Calculated properties

## tetragonal Li2BaGeS4 [I-42m]
hybrid DFT (HSE06) results
calculated direct gap Eg^dir: 3.25 eV
measured: band gap = 3.66 eV (tetragonal)

## rhombohedral Bi2SeS2 [R-3m]
HSE06+D3 results
calculated direct gap Eg^dir: 1.61 eV
calculated energy gap including spin-orbit interaction: 0.76 eV
mass density: 6.65 g/cm3
decomposition energy ΔEd (compound minus competing phases): 88 meV atom⁻¹

## Sr2BiAlS5 [Pnma]
hybrid DFT (HSE06) results
calculated direct gap Eg^dir: 3.49 eV
calculated energy gap including spin-orbit interaction: 2.77 eV

## monoclinic SrSnSe2 [C2/m]
hybrid DFT (HSE06) results
calculated direct gap Eg^dir: 1.33 eV
calculated energy gap including spin-orbit interaction: 1.25 eV

## monoclinic Si3O4 [C2]
hybrid DFT (HSE06) results
calculated direct gap Eg^dir: 4.55 eV

## orthorhombic YbAl2Se4 [Cccm]
hybrid DFT (HSE06) results
calculated direct gap Eg^dir: 2.88 eV
calculated energy gap including spin-orbit interaction: 2.28 eV

## hexagonal InGaTeSe [P6_3mc]
hybrid DFT (HSE06) results
calculated direct gap Eg^dir: 1.15 eV
calculated energy gap including spin-orbit interaction: 1.09 eV

## tetragonal BaNd2Sc2O7 [P4_2/mnm]
hybrid DFT (HSE06) results
remark: 4f levels left out
calculated direct gap Eg^dir: 5.28 eV

## neodymium dititanate pyrochlore
hybrid DFT (HSE06) results
remark: 4f levels left out
calculated direct gap Eg^dir: 4.47 eV
calculated energy gap including spin-orbit interaction: 4.46 eV

## orthorhombic Ag2SiTe2Se [Cmc2_1]
HSE06+D3 results
calculated direct gap Eg^dir: 1.64 eV
calculated energy gap including spin-orbit interaction: 1.21 eV
mass density: 5.94 g/cm3
decomposition energy ΔEd (compound minus competing phases): 78 meV atom⁻¹

## RuIr8(NH3)2(AsS)8(S2) [P21/c]
hybrid DFT (HSE06) results
calculated direct gap Eg^dir: 1.57 eV

## monoclinic indium sulfide [Cc]
HSE06+D3 results
calculated direct gap Eg^dir: 2.17 eV
mass density: 4.33 g/cm3
measured: In2S3 (β, I41/amd): smallest direct gap = 2.03 eV (300 K, optical), density = 4.61 g/cm³

## rhombohedral Li4MgSb2 [R-3m]
hybrid DFT (HSE06) results
calculated direct gap Eg^dir: 1.41 eV
mass density: 3.52 g/cm3
decomposition energy ΔEd (compound minus competing phases): 39 meV atom⁻¹

## Rb6Mg2O5 [P42/mnm]
hybrid DFT (HSE06) results
calculated direct gap Eg^dir: 2.83 eV
calculated energy gap including spin-orbit interaction: 2.83 eV
mass density: 3.53 g/cm3
decomposition energy ΔEd (compound minus competing phases): 36 meV atom⁻¹

## β-silicon triboride
hybrid DFT (HSE06) results
calculated direct gap Eg^dir: 2.22 eV
measured: band gap = 2.0 eV (diffuse reflectance)

## triclinic Zn4Ti3Ge3O16 [P1]
DFT (r2SCAN) results
calculated direct gap Eg^dir: 2.48 eV

## alpha-bismuth stannate [Cc]
DFT (r2SCAN) results
calculated direct gap Eg^dir: 3.11 eV
calculated energy gap including spin-orbit interaction: 2.69 eV
measured: Bi2Sn2O7 (phase not stated): optical gap = 2.79 eV (powder, direct-transition Tauc plot, UV-vis diffuse reflectance)

## orthorhombic MnHf2O5 [Cmcm]
hybrid DFT (HSE06) results
calculated direct gap Eg^dir: 4.65 eV
mass density: 7.43 g/cm3
decomposition energy ΔEd (compound minus competing phases): 20 meV atom⁻¹

## Sb(BF4)F4 [Cmcm]
hybrid DFT (HSE06) results
calculated direct gap Eg^dir: 7.03 eV

## Ti3B20O6N20 [P1]
hybrid DFT (HSE06) results
calculated direct gap Eg^dir: 2.13 eV

## Sr2CaSn2O7 [Cmc21]
hybrid DFT (HSE06) results
calculated direct gap Eg^dir: 4.61 eV

## CaYGaSe4 [Pnma]
hybrid DFT (HSE06) results
calculated direct gap Eg^dir: 2.93 eV
calculated energy gap including spin-orbit interaction: 2.60 eV

## CuIn2(AsF6)F8 [P-1]
HSE06+D3 results
calculated direct gap Eg^dir: 2.90 eV
calculated energy gap including spin-orbit interaction: 2.90 eV
mass density: 4.08 g/cm3
decomposition energy ΔEd (compound minus competing phases): 22 meV atom⁻¹

## trigonal ScIn2(BO3)3 [P-3c1]
hybrid DFT (HSE06) results
calculated direct gap Eg^dir: 5.79 eV
calculated energy gap including spin-orbit interaction: 5.40 eV
mass density: 4.84 g/cm3
decomposition energy ΔEd (compound minus competing phases): -1 meV atom⁻¹

## monoclinic CaPdO3 [P2_1/m]
hybrid DFT (HSE06) results
calculated direct gap Eg^dir: 2.25 eV
calculated energy gap including spin-orbit interaction: 1.77 eV

## orthorhombic BiNb3O10 [Fddd]
hybrid DFT (HSE06) results
calculated direct gap Eg^dir: 2.20 eV

## orthorhombic MgCd2ZnO4 [Imma]
hybrid DFT (HSE06) results
calculated direct gap Eg^dir: 1.94 eV
mass density: 6.98 g/cm3
decomposition energy ΔEd (compound minus competing phases): 85 meV atom⁻¹

## monoclinic SrLaMgFeO6 [Cm]
hybrid DFT (HSE06) results
calculated direct gap Eg^dir: 2.38 eV

## orthorhombic MgIn4ON4 [Cmc2_1]
hybrid DFT (HSE06) results
calculated direct gap Eg^dir: 0.96 eV
calculated energy gap including spin-orbit interaction: 0.97 eV

## orthorhombic copper(II) tantalate [Immm]
r2SCAN+U results
calculated direct gap Eg^dir: 2.10 eV
calculated energy gap including spin-orbit interaction: 1.87 eV
measured: CuTa2O6 (phase not stated): band gap = 2.4 eV

## cubic ordered MgSe0.75S0.25 [Pm-3m]
hybrid DFT (HSE06) results
calculated direct gap Eg^dir: 2.82 eV
calculated energy gap including spin-orbit interaction: 2.70 eV

## cubic CsVN2 [Fd-3m]
hybrid DFT (HSE06) results
calculated direct gap Eg^dir: 1.30 eV
calculated energy gap including spin-orbit interaction: 1.27 eV